crystal; symmetry; case; functional; remark; result; observed
NiAs-type aluminium arsenide; -; -; hybrid DFT (HSE06); -; ΔE_f -0.3 eV/atom; AlAs (zincblende, F-43m): formation enthalpy = -116.3 kJ/mol (300 K)
Y2Hf4C3N3; P2/c; (2+2) SL; PET-OMat-S (machine-learned potential); -; ΔE_f -1.4 eV/atom; -
ordered PbSe0.5S0.5; R-3m; (2+2) SL; GW (G0W0 from PBEsol); -; calculated VBM–CBM gap 0.8 eV; PbSe0.5S0.5 (alloy, Fm-3m): band gap = 0.33 eV (300 K)
CsZnP; P63/mmc; -; DFT (PBEsol); -; bulk elastic modulus 38 GPa; -
ZrNiCuAl; P-3m1; -; PET-OMat-S (machine-learned potential); -; ΔE_f -0.5 eV/atom; -
ordered Mg0.5Zn0.5O; P3m1; (1+1) SL; PET-OMat-S+D3(BJ) (machine-learned potential); -; mean atomic volume 12 Å^3/atom; -
ScCoB2; Amm2; -; hybrid DFT (HSE06); doubtful: it relaxed to a cell whose proportions differ from the given one's by over 8%; "transverse acoustic velocity v_T in polycrystalline form 4.068 km/s; Debye temperature Θ_D from the average sound velocity 596.8 K"; -
ordered AgBr0.5I0.5; -; ultrathin sheet, bilayer, 180° twist, I on top of Br; rev-vdW-DF2; doubtful; VBM depth below vacuum 6.2 eV; -
Cu3In; I4/mmm; -; vdW-DF-C09; doubtful: it relaxed to a cell whose proportions differ from the given one's by over 8%; ΔE_f 0.0 eV/atom; -
Sr2OTe; P4/nmm; -; DFT (PBEsol); -; mean atomic volume 26 Å^3/atom; -
CdHgAs2P2; C222; 2 + 2 superlattice; DFT (r2SCAN); -; mean atomic volume 24 Å^3/atom; -
AgIn; Pnma; -; MS0; doubtful: it includes the strain energy of another functional's geometry; ΔE_f -0.1 eV/atom; -
NaCdInS3; Cm; -; DFT-LDA; doubtful: it includes the strain energy of another functional's geometry; ΔE_f -0.9 eV/atom; -
Pb2Bi2S5; -; sheet, two layers, turned 180°, S over a deeper S; TASK; -; VBM depth below vacuum 6.3 eV; -
RbKBa2P2; P-4m2; 1 + 1 superlattice; hybrid DFT (HSE06); -; calculated VBM–CBM gap 1.6 eV; -
ordered NiZr0.5Ti0.5; C2/m; (2+2) SL; DFT (PBEsol); -; near-Fermi-level density of states (DOS, window half-width ≈ 0.4 eV) 0.856 states/eV per atom; -